Simulation summary

Formula  Space group  Case  Method  Remark  Result  experimental value
RbNaLi2Se4  #187  superlattice period 1 + 1  DFT-PBE  -  hole conductivity effective mass (directional harmonic mean) 0.846 m₀  -
PtSe2 (platinum diselenide)  -  free-standing 2D crystal, bilayer, 180° twist, Se above subsurface Se  PBE+rVV10L  doubtful  ionisation energy 4.95 eV  -
PtSSe  -  sheet, two layers, turned 180°, Se over Pt  DFT-PBE  -  calculated lowest direct band-gap energy E_dir 1.018 eV  -
Cs2PtC2  #164  -  DFT-r2SCAN  -  atomic volume 29.4 A^3/atom  volume = 28.71 Å³/atom (diffraction)
TiSe2 (titanium diselenide)  -  free-standing 2D crystal, untwisted bilayer, Se over a subsurface Se site of the other layer  PBE+D3(BJ)  -  workfunction 5.33 eV  -
PdBrCl  #9  superlattice period 1 + 1  rev-vdW-DF2  -  electron band mass 0.65 m₀  -
MoS2  -  sheet, two layers, turned 180°, S over S  r2SCAN+rVV10  -  calculated lowest direct band-gap energy E_dir 1.912 eV  -
WMoP2As2  #8  -  DFT-r2SCAN  -  near-Fermi-level density of states (DOS, window half-width ≈ 0.4 eV) 0.203 states/eV per atom  -
Mg2Pt2TlHgSi2  P3m1  2 + 2 superlattice  DFT-PBE  -  ΔH_f -0.34 eV atom⁻¹  -
Zn2SeS  Cm  -  DFT-PBEsol  -  atomic volume 20.8 A^3/atom  -
WSe2 (tungsten diselenide)  -  free-standing 2D crystal, bilayer, 0° twist, Se atop Se  HSE06@PBE  -  ionisation energy 5.26 eV  -
bulk Janus 3R-MoSSe  -  -  r2SCAN+rVV10  -  ΔH_f -0.91 eV atom⁻¹  -
SrCaN  #10  superlattice period 1 + 1  PET-OMat-S (machine-learned potential)  -  ΔH_f -0.68 eV atom⁻¹  -
AgCuSn  #139  -  MACE-MPA-0 (machine-learned potential)  -  ΔH_f 0.04 eV atom⁻¹  -
Cs2LiBi  #63  -  PET-MAD-S 1.6 (machine-learned potential)  -  modulus of rigidity (Hill average) 6.03 GPa; polycrystalline Young's modulus (Hill) 15.10 GPa; highest Γ-point phonon frequency of the simulation cell 399.8 cm^-1; Poisson's ratio (Voigt–Reuss–Hill average) 0.252; polycrystalline longitudinal elastic wave velocity v_l 2.049 km/s; shear sound speed (polycrystalline) 1.180 km/s  -
Ti2Te2P  -  sheet, two layers, turned 180°, Te over P  r2SCAN+D3(BJ)  -  workfunction 5.02 eV  -
ordered PbGe0.5Sn0.5  #115  -  DFT (LDA)  -  atomic volume 32.2 A^3/atom  -
Nb2MoWS2Se6  #6  superlattice period 2 + 2  rVV10  -  atomic volume 21.5 A^3/atom  -
In3AlAs2P2  #25  superlattice period 2 + 2  DFT-PBE  -  density ρ 4.591 g/cm^3; mean distance to the closest neighbouring atom 2.526 Å; a 4.210 Å; b-axis lattice constant 8.423 Å; c 11.90 Å; average bond length from P to its 4 closest atoms 2.549 Å  -
Y2MnNiCo2  #53  superlattice period 2 + 2  DFT-PBEsol  -  average bond length from Ni to its 6 closest atoms 2.503 Å  -
InAlSbAs  P3m1  1 + 1 superlattice  DFT-r2SCAN  -  density ρ 4.887 g/cm^3; mean distance to the closest neighbouring atom 2.619 Å; a 4.304 Å; c 7.170 Å; average bond length from As to its 4 closest atoms 2.596 Å; average bond length from Sb to its 4 closest atoms 2.725 Å  -
GaInNAs  #156  -  DFT-r2SCAN  -  near-Fermi-level density of states (DOS, window half-width ≈ 0.4 eV) 0.256 states/eV per atom  -
1T-SnSSe  -  -  PBEsol+D3(BJ)  -  ΔH_f -0.48 eV atom⁻¹  -
CuAu-ordered GaP0.5As0.5  -  -  DFT-PBEsol  -  calculated band gap 1.04 eV  GaP0.5As0.5 (alloy, F-43m): band gap = 2.05 eV